DFT results

formula	symmetry	case	expt.	functional	remark	result
tetragonal LiPdAg3	I4mm, #107	-	-	r2SCAN+rVV10	-	B0 94 GPa
Tm2GaTe	Cmcm	neutral Ga vacancy, Ga-rich	-	DFT (r2SCAN)	-	ΔEf 2.92 eV
half-Heusler DyPtBi	-	interstitial Na (Na_i)	-	DFT (r2SCAN)	4f moments left out	binding energy of a single interstitial Na atom -1.07 eV; voltage for inserting one sodium atom -1.07 V; volume occupied by a single inserted Na atom 12.7 Å3; change in total magnetization of the cell upon insertion of one Na atom 0.00 Bohr magnetons
Sc3Ag4Al4	Immm	-	-	DFT (LDA)	-	B0 104 GPa
orthorhombic HgZn3Se4	Pmn2_1, #31	(2 1 0) slab	-	DFT (r2SCAN)	-	surface formation energy 0.31 J m-2
Mg2SeS	P-4m2	-	-	hybrid DFT (HSE06)	-	theoretical E_gap 3.81 eV
rock-salt ZrN	Fm-3m	-	volume = 11.99 Å³/atom (diffraction)	r2SCAN, at 300 K with vibrations	-	V(300 K) from r2SCAN with phonon contributions 12.17 Å³ per atom
orthorhombic Ca7Pt24GeO48	Cmm2, #35	NM calculation	-	DFT (r2SCAN)	-	ρ_calc 10.13 g cm⁻³; cohesive energy of the solid 4.81 eV atom⁻¹
rhombohedral Sb6O8Te	R-3, #148	-	-	hybrid DFT (HSE06)	-	net spin moment 0.00 Bohr magnetons per atom
tetragonal PtGaSn	P4/nmm, #129	-	-	r2SCAN+rVV10	-	formation energy per atom -0.52 eV atom⁻¹
LiBiSi2O6	C2/c	-	-	DFT (r2SCAN)	-	formation energy per atom -2.51 eV atom⁻¹
rhombohedral La3ScO6	R-3, #148	(21-31) slab	-	DFT (r2SCAN)	-	surface formation energy 0.99 J m-2
orthorhombic Zn2GaPN4	Pmn2_1, #31	-	-	DFT (r2SCAN)	-	ρ_calc 5.62 g cm⁻³; energy above the convex hull of competing phases 25 meV atom⁻¹; cohesive energy of the solid 4.12 eV atom⁻¹
CaCdSe2	P-4m2	(210) surface	-	r2SCAN+rVV10	-	surface formation energy 0.57 J m-2
tetragonal Sc3ZrO	P4/mmm, #123	(1 0 0) slab	-	DFT (r2SCAN)	on the ScZr side of (100), next to Sc and Zr	E_ads(dissociated NH3, adjacent fragments, r2SCAN) -2.66 eV
monoclinic Sr2ZnTeO6	P2_1/c, #14	-	-	DFT (r2SCAN)	-	net spin moment 0.00 Bohr magnetons per atom